| formula | symmetry | case | functional | remark | result | lab value |
|---|---|---|---|---|---|---|
| ordered Cd0.5Zn0.5Te | R3m | -1% uniaxial strain parallel to [11-20] | PBE | - | a 4.520 angstrom; unit-cell parameter c 22.32 angstrom; density 5.500 g/cm3; average nearest-neighbor distance 2.723 angstrom; minimum first-shell coordination distance d_min of Te 2.673 angstrom; largest Te–ligand distance in the first coordination shell 2.852 angstrom | - |
| Ca2OF2 | Cmmm | external pressure of 4.5 GPa | HSEsol | - | calculated min. direct gap 4.975 eV | - |
| ordered In0.25Ga0.25Al0.5N | P3m1 | - | HSE06@PBE | - | calculated energy gap 2.13 eV | - |
| ordered Ge0.25Si0.75 | Pmn21 | (010) biaxial strain, ε = +3% | Tersoff (force field) | - | strain energy 21.33 meV per atom; half-trace of the in-plane stress tensor (compression negative) 5.284 GPa | - |
| CoFe3 | P4/mmm | (001) biaxial strain, ε = +1.5% | MACE-MPA-0 (machine-learned potential) | - | strain energy 5.099 meV per atom; half-trace of the in-plane stress tensor (compression negative) 4.616 GPa | - |
| MoSeTe | - | 2D slab | rVV10 | - | electron affinity χ 3.99 eV | - |
| Ni2GeSi | Pmc21 | +1.5% uniaxial strain along [100] | PBEsol | - | near-Fermi-level density of states (DOS, window half-width ≈ 0.2 eV) 0.265 states/eV per atom; strain energy 0.816 meV per atom; longitudinal stress in uniaxial tension (+) or compression (−) 1.313 GPa | - |
| FeSn (iron monostannide) | P6/mmm | lattice parameters set to FeGe values | PW91 | - | magnetic moment per atom 0.61 μB per atom | - |
| CoPbH3 | Cmcm | external pressure of 1 GPa | vdW-DF | - | near-Fermi-level density of states (DOS, window half-width ≈ 0.2 eV) 0.452 states/eV per atom | - |
| IrCu5 | C2/m | - | vdW-DF | - | near-Fermi-level density of states (DOS, window half-width ≈ 0.2 eV) 0.611 states/eV per atom | - |
| ordered Mo0.5W0.5O3 | P4mm | - | LAK | - | mean atomic volume 14.3 Å³/atom | - |
| ordered In0.5Ga0.5As0.5Sb0.5 | P3m1 | - | RPBE | - | near-Fermi-level density of states (DOS, window half-width ≈ 0.2 eV) 0.086 states/eV per atom | - |
| In2Ga3AlN6 | Cm | (001) biaxial strain, ε = -3% | SevenNet-l3i5 (machine-learned potential) | - | strain energy 20.22 meV per atom; half-trace of the in-plane stress tensor (compression negative) -8.622 GPa | - |
| TcN (technetium mononitride) | Pm-3m | - | PBE | - | aggregate shear-wave velocity V_S 4.399 km s⁻¹; θ_D^el 658.1 K | - |
| Fe2PtPd | Pmmm | - | SCAN | - | near-Fermi-level density of states (DOS, window half-width ≈ 0.2 eV) 0.598 states/eV per atom; mean Fermi velocity ⟨v_F⟩ 4.964 10⁵ m/s; degree of spin polarisation around E_F -50.70 %; highest spin moment of any atom 3.201 μ_B | - |
| CoAg2 | P-3m1 | - | PBE+D2 | not the ground state | magnetic moment per atom 0.57 μB per atom | - |
| AlN (aluminium nitride) | P-6m2 | external pressure of 3 GPa | PW91 | - | enthalpy difference with respect to wurtzite 806.6 meV per atom | - |
| SbNbTe4 | - | sheet, +2% uniaxial strain in its plane, at right angles to a shortest lattice vector | PET-OMat-S (machine-learned potential) | - | strain energy 1.066 meV per atom; 2D uniaxial stress σ (positive in tension) 0.419 N/m | - |
| ordered Ge0.5Si0.5S2 | I-4 | +2.4% uniaxial strain parallel to [110] | RPBE | - | calculated energy gap 2.43 eV | - |
| Nb2AsP | Imm2 | +0.5% uniaxial strain along [100] | PBE | - | largest As–ligand distance in the first coordination shell 2.631 angstrom; average lateral strain -0.156 % | - |
| PtP2 | Pa-3 | on the lattice of PtAs2 | PBEsol | - | Poisson's ratio (Hill) 0.107; polycrystalline longitudinal elastic wave velocity v_l 5.062 km s⁻¹; aggregate shear-wave velocity V_S 3.358 km s⁻¹; θ_D^el 418.5 K | - |
| zinc-blende indium(III) phosphide | - | -1.5% uniaxial strain parallel to [110] | PBEsol | - | mean atomic volume 25.2 Å³/atom | unstrained InP (F-43m): volume = 25.03 Å³/atom (diffraction) |
| MnNi2P | Fm-3m | - | PBEsol | - | density 7.676 g/cm3; average nearest-neighbor distance 2.426 angstrom; a 5.603 angstrom; average nearest-neighbor distance at the 8-coordinate P site 2.426 angstrom | - |
| Eu2SSe | R-3m | - | PBEsol | - | mean Fermi velocity ⟨v_F⟩ 1.526 10⁵ m/s; highest spin moment of any atom 6.718 μ_B | - |
| FePtCo6 | P4/mmm | - | EAM (force field) | - | Voigt–Reuss–Hill shear modulus 50.17 GPa; Young's modulus (Voigt–Reuss–Hill average) 137.4 GPa; c11 217.1 GPa; c12 150.7 GPa; c13 165.4 GPa; c33 184.9 GPa | - |
| TiSi2NbC4 | P3m1 | (0001) biaxial strain, ε = -2.4% | PBEsol | - | a 3.103 angstrom; unit-cell parameter c 10.98 angstrom; density 4.442 g/cm3; average nearest-neighbor distance 1.919 angstrom; minimum first-shell coordination distance d_min of Nb 2.031 angstrom; largest Nb–ligand distance in the first coordination shell 2.138 angstrom | - |
| ordered Ge0.5Si0.5O2 | Cmmm | +2.4% strain along the [100] axis, no transverse cell relaxation | HSE03 | - | calculated energy gap 4.17 eV | - |
| ordered In0.5Ga0.5P0.5Sb0.5 | Pmm2 | (001) biaxial strain, ε = +1% | LDA | - | mean atomic volume 26.5 Å³/atom | - |
| Sc3Y2N5 | I4/mmm | - | PET-OMat-S+D3(BJ) (machine-learned potential) | - | mean atomic volume 12.6 Å³/atom | - |
| Co6TiSiGe5 | P6mm | +1.5% strain along the [0001] axis, no transverse cell relaxation | LDA | - | near-Fermi-level density of states (DOS, window half-width ≈ 0.4 eV) 0.826 states/eV per atom; highest spin moment of any atom 0.000 μ_B | - |
| VSe2 (vanadium(IV) selenide) | P-3m1 | shear strain of +2.25% between the [11-20] and [1-100] directions | PBE+D3(BJ) | - | near-Fermi-level density of states (DOS, window half-width ≈ 0.4 eV) 0.630 states/eV per atom; highest spin moment of any atom 0.492 μ_B; shearing stress (τ) 1.297 GPa | - |
| WVO4 | Pc | - | PBEsol | - | average nearest-neighbor distance at the 6-coordinate W site 1.975 angstrom | - |